Calculated properties

According to r2SCAN, Na2BiSbO6 (P21/c) has an elastic shear modulus of 85 GPa and a Young's modulus of 206 GPa.
According to r2SCAN+U, NiTe2O5 (Pbcn) has an elastic shear modulus of 40 GPa and a Young's modulus of 102 GPa.
According to r2SCAN, tetragonal BaLaPd₂ (P4/mmm) has an elastic shear modulus of 17 GPa and a Young's modulus of 46 GPa.
According to r2SCAN, orthorhombic IrSi₂ (Cmce) has an elastic shear modulus of 96 GPa and a Young's modulus of 250 GPa.
According to r2SCAN+rVV10, rhombohedral HgSn₃Se₇ (R3̄) has an elastic shear modulus of 18 GPa and a Young's modulus of 47 GPa.
At the r2SCAN level, Ti3MoN4 (Pm-3m) shows an elastic shear modulus of 166 GPa and a Young's modulus of 422 GPa.
At the r2SCAN level, K2Ni9B6 (R-3c) shows an elastic shear modulus of 45 GPa and a Young's modulus of 123 GPa.
At the r2SCAN+rVV10 level, tetragonal ScGeSe (P4/nmm) shows an elastic shear modulus of 52 GPa and a Young's modulus of 130 GPa.
According to r2SCAN+rVV10, monoclinic CsAg₂I₃ (P2₁) has an elastic shear modulus of 7 GPa and a Young's modulus of 18 GPa.
According to r2SCAN, Hf6OsTe2 (P-62m) has an elastic shear modulus of 64 GPa and a Young's modulus of 167 GPa.
At the r2SCAN level, monoclinic Cu₂FeS₃ (Cc) shows an elastic shear modulus of 21 GPa and a Young's modulus of 59 GPa.
At the r2SCAN+U level, rhombohedral Sr₃Ca₉N₈ (R3̄) shows an elastic shear modulus of 32 GPa and a Young's modulus of 82 GPa.
According to r2SCAN, triclinic LaBi₁₀AuTa₄O₂₈ (P1) has an elastic shear modulus of 57 GPa and a Young's modulus of 143 GPa.
At the r2SCAN+rVV10 level, monoclinic Ag₂Te₂S (C2/m) shows an elastic shear modulus of 8 GPa and a Young's modulus of 23 GPa.
According to PBEsol, hexagonal RbHf₃N₄ (P6₃mc) has an elastic shear modulus of 88 GPa and a Young's modulus of 223 GPa.
At the r2SCAN level, trigonal Si (P3̄m1) shows an elastic shear modulus of 45 GPa and a Young's modulus of 111 GPa. Measurements on Si (Fd-3m) find a shear modulus of 66.2 GPa and a Young's modulus of 169 GPa (single crystal, bulk crystal).
According to r2SCAN, LuV30C30H (R-3) has an elastic shear modulus of 205 GPa and a Young's modulus of 499 GPa.
According to r2SCAN, tetragonal Fe₃CoRh₄ (P4/mmm) has an elastic shear modulus of 99 GPa and a Young's modulus of 257 GPa.
At the r2SCAN+rVV10 level, rhombohedral Ba₇Bi₂O₁₂ (R32) shows an elastic shear modulus of 35 GPa and a Young's modulus of 91 GPa.
According to PBEsol, trigonal Mg₃Sb₂ (P31m) has an elastic shear modulus of 8 GPa and a Young's modulus of 22 GPa. Experiment gives Mg3Sb2 (P-3m1) a shear modulus of 15.7 GPa (resonant ultrasound spectroscopy) and a Young's modulus of 41 GPa (approximate value).
According to r2SCAN, RuPt8 (P4/nmm) has an elastic shear modulus of 68 GPa and a Young's modulus of 189 GPa.
According to r2SCAN, triclinic MnSc₅Nb₆O₂₄ (P1̄) has an elastic shear modulus of 70 GPa and a Young's modulus of 185 GPa.
According to r2SCAN, hexagonal YNb₃O₆ (P6̄2m) has an elastic shear modulus of 102 GPa and a Young's modulus of 256 GPa.
According to r2SCAN, trigonal Ca₂MgGeS₄ (P3m1) has an elastic shear modulus of 35 GPa and a Young's modulus of 87 GPa.
At the PBEsol level, Mo2Tc2C3 (P63/mmc) shows an elastic shear modulus of 236 GPa and a Young's modulus of 583 GPa.
According to r2SCAN+U, orthorhombic GdAlTiO₅ (Pbam) has an elastic shear modulus of 91 GPa and a Young's modulus of 234 GPa.
At the r2SCAN level, LiCu3Si (Cmcm) shows an elastic shear modulus of 50 GPa and a Young's modulus of 133 GPa.
At the r2SCAN+rVV10 level, CuBSe2 (P-4m2) shows an elastic shear modulus of 51 GPa and a Young's modulus of 130 GPa.
At the r2SCAN level, beta-AgGaO₂ shows an elastic shear modulus of 16 GPa and a Young's modulus of 45 GPa.
According to r2SCAN, ScCo2Si (Fm-3m) has an elastic shear modulus of 99 GPa and a Young's modulus of 248 GPa.
At the r2SCAN level, BaAlSi (P63/mmc) shows an elastic shear modulus of 41 GPa and a Young's modulus of 97 GPa.
According to r2SCAN, cubic ScBe₂ (Fd3̄m) has an elastic shear modulus of 76 GPa and a Young's modulus of 180 GPa.